According to r2SCAN meta-GGA, monoclinic O6 Ru1 Sr3 [P2$_{1}$/c] has a volume of 15 Å³ per atom.

At the r2SCAN meta-GGA level, orthorhombic Al2 F2 O4 Si1 [Fdd2] shows a volume of 10 Å³ per atom. Measurements on Al2 F2 O4 Si1 (Pnma) find a volume of 9.57 Å³/atom (298 K, diffraction).

At the DFT (PBE) level, witherite (barium carbonate) shows a volume of 16 Å³ per atom. Experimentally, it has a volume of 15.23 Å³/atom (diffraction).

According to r2SCAN meta-GGA, tetragonal As2 Ba1 Ni1 Ru1 [P4/nmm] has a volume of 21 Å³ per atom.

According to r2SCAN meta-GGA, BiOsTcO6 [P-31c] has a volume of 13 Å³ per atom.

According to r2SCAN meta-GGA, orthorhombic Ba3 O7 Pb2 [Cmcm] has a volume of 17 Å³ per atom.

At the r2SCAN meta-GGA level, KSn2IrS6 [P63/mcm] shows a volume of 27 Å³ per atom.

At the r²SCAN+U level, trigonal Ba1 Fe2 O8 Si2 [P31m] shows a volume of 15 Å³ per atom.

At the r²SCAN+rVV10 level, tetragonal Bi1 O4 Pb2 Tl1 [P4/nmm] shows a volume of 26 Å³ per atom.

At the r2SCAN meta-GGA level, rhombohedral C4 Ge1 Ta5 [R3m] shows a volume of 12 Å³ per atom.

At the r2SCAN meta-GGA level, half-Heusler ZrIrAs [F-43m] shows a volume of 19 Å³ per atom.

According to r2SCAN meta-GGA, orthorhombic B1 Fe3 Mn1 [Pmmn] has a volume of 10 Å³ per atom.

According to DFT (PBE), cubic Ni1 Te1 V6 [Pm$\bar{3}$] has a volume of 14 Å³ per atom.

At the r2SCAN meta-GGA level, hexagonal Ir3 Na5 O12 [P$\bar{6}$] shows a volume of 13 Å³ per atom.

At the r²SCAN+rVV10 level, triclinic H$_{30}$Si$_{14}$C$_{6}$O$_{25}$ [P1] shows a volume of 15 Å³ per atom.

At the r²SCAN+U level, rhombohedral Cl3 Li1 V1 [R3c] shows a volume of 20 Å³ per atom.

At the r²SCAN+rVV10 level, cubic As1 H1 Si1 [P2$_{1}$3] shows a volume of 17 Å³ per atom.

At the DFT (PBEsol) level, Rb2Fe3U2O10 [P1] shows a volume of 14 Å³ per atom.

At the DFT (PBE) level, cubic Li3 Tm1 [Fm$\bar{3}$m] shows a volume of 23 Å³ per atom.

At the r2SCAN meta-GGA level, orthorhombic Ag1 Cs2 F4 [Cmce] shows a volume of 21 Å³ per atom. Experiment gives Ag1 Cs2 F4 (I4/mmm) a volume of 21.27 Å³/atom (diffraction).

At the r2SCAN meta-GGA level, tetragonal Mg2 Pt1 Zr6 [I4/mmm] shows a volume of 22 Å³ per atom.

According to r2SCAN meta-GGA, LuScPt2 [Fm-3m] has a volume of 19 Å³ per atom.

At the r²SCAN+rVV10 level, trigonal Ca1 P2 Se6 V1 [P$\bar{3}$1c] shows a volume of 25 Å³ per atom.

At the HSE06+D3 level, tetragonal In2 Sn1 Te1 [I$\bar{4}$2d] shows a volume of 35 Å³ per atom.

According to r2SCAN meta-GGA, tetragonal Co1 Ru3 Si4 Y2 [P$\bar{4}$m2] has a volume of 16 Å³ per atom.

At the r²SCAN+U level, monoclinic Fe7 O10 [Cm] shows a volume of 11 Å³ per atom.

At the r²SCAN+rVV10 level, tetragonal Br12 Cs4 Sn3 [P4/m] shows a volume of 36 Å³ per atom.

According to r²SCAN+U, rhombohedral Co11 O16 V1 [R$\bar{3}$m] has a volume of 10 Å³ per atom.

According to r²SCAN+U, orthorhombic chromium(III) vanadate [Cmm2] has a volume of 10 Å³ per atom. In the lab, CrVO4 (Cmcm) shows a volume of 11.38 Å³/atom (diffraction).

At the r2SCAN meta-GGA level, cubic C1 Fe3 Pt1 [Pm$\bar{3}$m] shows a volume of 12 Å³ per atom.

According to r²SCAN+U, orthorhombic Cr1 H2 Mn1 O4 [Fdd2] has a volume of 8 Å³ per atom.

According to r²SCAN+U, triclinic Fe2 Na1 O4 [P$\bar{1}$] has a volume of 12 Å³ per atom.